Benchmark for Ba6Lu2W3O18 (R-3m)

### Volume
| source | value | notes |
|---|---|---|
| r²SCAN | 14.57 Å³/atom | calculated |
| HSE | 14.56 Å³/atom | calculated |
| lab | 14.50 Å³/atom | diffraction |